DFT results

[PET-OMAD-S (machine-learned potential)] Mn2B (I4/mcm, #140): volume = 8.5 Å³/atom [experimental value: volume = 9.29 Å³/atom (diffraction)]
[PET-OMat-S (machine-learned potential)] tetragonal PtS, at 6 GPa: volume = 18.1 Å³/atom [experimental value: PtS (P42/mmc) at ambient pressure: volume = 18.36 Å³/atom (diffraction)]
[DFT (PBE)] trigonal Mg3Sb2, -1.5% biaxial strain in the (0001) plane: volume = 26.4 Å³/atom [experimental value: unstrained Mg3Sb2 (P-3m1): volume = 26.18 Å³/atom (diffraction)]
[PBE+D3] MgZnTe2 (P-4m2, #115), -0.5% biaxial strain in the (001) plane: volume = 31.2 Å³/atom
[DFT (PBEsol)] GaAl2PSb2 (Cm, #8): volume = 25.8 Å³/atom
[DFT-LDA] TiSiC2 (P3m1, #156): volume = 11.2 Å³/atom
[DFT (PBEsol)] BaCa2As2 (P-3m1, #164): volume = 31.9 Å³/atom
[revPBE] MgO (Fm-3m): volume = 9.9 Å³/atom [experimental value: volume = 9.28 Å³/atom (77 K, diffraction)]
[DFT (PBEsol)] Ti2InN (P63/mmc): volume = 14.0 Å³/atom
[PET-OMAD-S (machine-learned potential)] rutile MgF2 (P42/mnm): volume = 11.0 Å³/atom [experimental value: volume = 10.87 Å³/atom (diffraction)]
[MACE-MPA-0 (machine-learned potential)] Sc2GaN3 (P-3m1, #164): volume = 10.9 Å³/atom
[DFT (PBE)] zinc-blende CdS: volume = 26.1 Å³/atom [experimental value: volume = 24.81 Å³/atom (diffraction)]
[PET-OMAD-S (machine-learned potential)] NaMgAs (P4/nmm, #129): volume = 22.8 Å³/atom [experimental value: volume = 23.26 Å³/atom (diffraction)]
[MACE-MPA-0 (machine-learned potential)] TiWGe (R3m, #160) (remark: doubtful: it relaxed to a cell whose proportions differ from the given one's by over 8%): volume = 15.9 Å³/atom
[DFT (PBEsol)] RuRh (P4/mmm, #123): volume = 13.4 Å³/atom
[DFT-LDA] LiC (Immm), at 8 GPa: volume = 9.4 Å³/atom [experimental value: LiC (Immm) at ambient pressure: volume = 11.99 Å³/atom (diffraction)]
[SevenNet-0 (machine-learned potential)] AlB2-type HfB2 (P6/mmm): volume = 10.0 Å³/atom [experimental value: volume = 9.90 Å³/atom (diffraction)]
[r²SCAN+rVV10] ScInN2 (R3m): volume = 15.0 Å³/atom
[DFT-LDA] AlSb (F-43m): volume = 28.4 Å³/atom [experimental value: volume = 28.86 Å³/atom (diffraction)]
[PET-OMat-S (machine-learned potential)] CdTe, +1% biaxial strain in the (001) plane: volume = 36.6 Å³/atom [experimental value: unstrained CdTe (F-43m): volume = 34.01 Å³/atom (diffraction)]
[PET-OMAD-S (machine-learned potential)] NiAs-type PtSn (P63/mmc, #194), at 6 GPa: volume = 19.2 Å³/atom [experimental value: PtSn (P63/mmc) at ambient pressure: volume = 19.81 Å³/atom (diffraction)]
[rSCAN] Ga2AlN3 (I-4m2, #119): volume = 11.3 Å³/atom
[r2SCAN meta-GGA] Li (Im-3m), at 1 GPa: volume = 19.8 Å³/atom [experimental value: Li (Im-3m) at ambient pressure: volume = 21.61 Å³/atom (293 K, diffraction)]
[r2SCAN meta-GGA] CsCl-type LiAg (Pm-3m, #221): volume = 15.5 Å³/atom [experimental value: volume = 15.90 Å³/atom (diffraction)]
[DFT (PBE)] WMo2 (I4/mmm, #139): volume = 15.9 Å³/atom
[DFT (PBEsol)] rhombohedral GeTe, -1.2% biaxial strain in the (0001) plane: volume = 25.8 Å³/atom [experimental value: unstrained GeTe (Fm-3m): volume = 27.27 Å³/atom (diffraction)]
[AM05] SrCaMg4Sb4 (C2/m): volume = 29.2 Å³/atom
[DFT (PBEsol)] CaMg2 (P63/mmc, #194): volume = 27.6 Å³/atom [experimental value: volume = 28.74 Å³/atom (293 K, diffraction)]
[DFT (PBE)] shandite-type Ni3In2S2: volume = 16.6 Å³/atom
[PET-OMat-S (machine-learned potential)] CsHgBr3 (Pm-3m, #221): volume = 36.8 Å³/atom [experimental value: volume = 38.42 Å³/atom (diffraction)]
[GFN1-xTB (tight binding)] GeSi7 (R3m): volume = 22.2 Å³/atom
[r2SCAN meta-GGA] Li5Zn2 (R-3m): volume = 16.0 Å³/atom